Calculated properties

Calculations on a neutral vacant Ca site in novgorodovaite (CaCH2O3Cl) (cell size N_atoms = 32) with HSE06@PBE yield a calculated maximum bandgap in the neighbourhood of the Fermi energy of 5.427 eV and a calculated energy separation between the highest filled and lowest empty states of 5.427 eV.

With PW91, we obtain for a neutral vacant Ge site (site 1 of 5) in ordered Si0.5Ge2.5N4 [Pm, No. 6] (cell size N_atoms = 28) a cell spin magnetic moment of 4.001 μ_B and a maximum site-projected spin moment of 0.601 μ_B.

Calculations on the (001) surface of Ca1 O1 (film 7.2 angstroms in thickness) with DFT-r2SCAN yield a calculated band gap of 3.3 eV. When bulk Ca1 O1 (Fm-3m) is measured, the band gap is 7.0 eV.

With DFT-PBE, we obtain for the (110) surface of B4 Os1 Ru1 [Pmm2, No. 25] (film 4.9 angstroms in thickness) a calculated band gap of 0.0 eV.

Calculations on Li2 O1 Se1 Zn1 [P4/mmm, No. 123] with DFT-HSE06 yield a calculated maximum bandgap in the neighbourhood of the Fermi energy of 1.251 eV and a calculated energy separation between the highest filled and lowest empty states of 1.251 eV.

With PET-OMAD-S+D3(BJ) (machine-learned potential), we obtain for a neutral vacant Se site (3-fold site) in Sb2 Se1 Te2 [P1, No. 1] (30-atom supercell, elemental reference states) a ΔE_f of 1.4 eV.

With DFT-PBEsol, we obtain for a thin (111)-oriented layer of Rh (≈11-Å-thick layer) a lattice parameter a of 2.680 angstrom, a mean NN distance of 2.644 angstrom and a thickness d from the bottommost to the topmost atom of 8.623 angstrom.

Calculations on a neutral O vacancy (site 5 of 5) in Ba3AlNbO7 [I4mm] (24-atom cell, from the pure elements) with SevenNet-0 (machine-learned potential) yield a ΔE_f of 5.0 eV.

Calculations on NbMoAl10 [R-3] with PET-OMat-S (machine-learned potential) yield an elastic constant C44 of 98.42 GPa and a Poisson's ratio ν_H in the Hill approximation of 0.195.

With DFT-PBE, we obtain for the (100) surface of In4AlSb5 [Imm2] (6.9 Å film) (remark: doubtful: it includes the strain energy of another functional's geometry) a surface energy of 0.4 J/m^2.

With DFT-PBEsol, we obtain for Mo2 Nb2 W1 [C2/m, No. 12] a lattice parameter a of 13.14 angstrom, a b-axis lattice constant of 4.489 angstrom, a lattice constant c of 2.768 angstrom, a mass per unit volume of 11.54 g/cm3, a mean NN distance of 2.719 angstrom and a lattice parameter β (conventional cell) of 98.09 deg.

With PBE+D3, we obtain for the (0001) surface of beta-Ge3N4 (film 6.2 angstroms in thickness) a calculated minimum direct energy gap of 0.994 eV.

With MACE-MPA-0+D3(BJ) (machine-learned potential), we obtain for ordered Zr0.5Ti0.5O2 [Pmn21, No. 31] a formation enthalpy of -3.2 eV per atom. Experimentally, ZrTiO4 (Pbcn) has a formation enthalpy of -2024.1 kJ/mol (298 K).

With PET-OMAD-S+D3(BJ) (machine-learned potential), we obtain for a 2D sheet of Ga4 In2 S3 Se3 [Cm, No. 8] (2L) a cleavage energy E_cl of 0.5 J/m^2.

Calculations on a C atom occupying a N lattice site in Mo1 N1 Ti1 [C2/c, No. 15] (1/10 substitution) with DFT-r2SCAN (remark: doubtful: it includes the strain energy of another functional's geometry) yield a substitution energy of 1.6 eV.

With DFT-PBE, we obtain for C2 Si1 W1 [P3m1, No. 156] a density of states within about 0.4 eV of the Fermi energy of 0.351 states/eV per atom.

Calculations on the (10-10) surface of Al1 Mg1 [R-3m, No. 166] (film 3.5 angstroms in thickness) with MEAM (force field) yield a surface energy of 0.6 J/m^2.

With DFT (LDA), we obtain for PbTe [Fm-3m] a mean atomic volume of 32 A^3/atom. Measurements on it find a volume of 33.36 Å³/atom (120 K, diffraction).

With MACE-MPA-0 (machine-learned potential), we obtain for the (010) surface of LaNiC2 [Amm2] (4.6 Å film) a surface energy of 1.5 J/m^2.

With DFT-PBE, we obtain for the (11-20) surface of CuPt-type In0.5Al0.5P (film 6.1 angstroms in thickness) a surface energy of 0.7 J/m^2.

Calculations on neutral N at an interstitial site in Pt (27-atom supercell, elemental reference states) with DFT-PBEsol yield a ΔE_f of 2.3 eV.

Calculations on La1 Y2 [P-6m2, No. 187] with PET-OMat-S (machine-learned potential) yield a formation enthalpy of 0.0 eV per atom.

Calculations on the (11-20) surface of Cl1 H1 K2 [R-3m, No. 166] (film 8.6 angstroms in thickness) with DFT-r2SCAN (remark: doubtful: it includes the strain energy of another functional's geometry) yield a surface energy of 0.3 J/m^2.

Calculations on TiNbAlC [P-3m1] with DFT-r2SCAN yield a lattice parameter a of 3.079 angstrom and a lattice constant c of 13.86 angstrom.

With DFT-PBEsol, we obtain for an O atom occupying a P lattice site in As1 Mn2 Na2 P1 [P4mm, No. 99] (1/4 substitution) a substitution energy of -0.5 eV.

With DFT-PBEsol, we obtain for F6 Li2 Nb1 V1 [R3, No. 146] (remark: doubtful: the cell and its end members may not have kept one structure) an E_mix (ref. LiVF3 and LiNbF3, both R3c) of 107.1 meV/atom.

With PET-OMat-S (machine-learned potential), we obtain for Al1 In4 N8 Sc1 Y2 [P3m1, No. 156] an elastic constant C44 of 45.02 GPa and a maximum zone-centre phonon frequency ω_max of the modelled cell of 700.9 cm-1.

Calculations on the (010) surface of Si2P2O [Cmc21] (6.4 Å film) with DFT-PBE yield a conduction band minimum below the vacuum level of 4.3 eV.

Calculations on a thin (001)-oriented layer of Cd1 In2 (~8 Å slab cut parallel to {111} of the cubic parent structure, with Ga occupying the outermost In sites) with LDA (VWN)+SOC (remark: doubtful: the k-mesh, or the interpolation on it, may be too coarse) yield a density of states within about 0.2 eV of the Fermi energy of 0.730 states/eV per atom.

Calculations on the (10-10) surface of Li2HCl [R-3m] (4.8 Å film) with DFT-r2SCAN yield a surface energy of 0.4 J/m^2.

Calculations on a thin (110)-oriented layer of S4 Sn1 Ti1 (approximately 8 Å thick, indexed in the ordered unit cell, with Te on the outermost S sites) with DFT-PBE yield a valence band maximum below the vacuum level of 5.5 eV.

Calculations on a Ga atom occupying a Ge lattice site in Ge1 O6 Si2 [C2, No. 5] (1/4 substitution) with DFT (LDA) (remark: doubtful: it includes the strain energy of another functional's geometry) yield a substitution energy of 2.5 eV.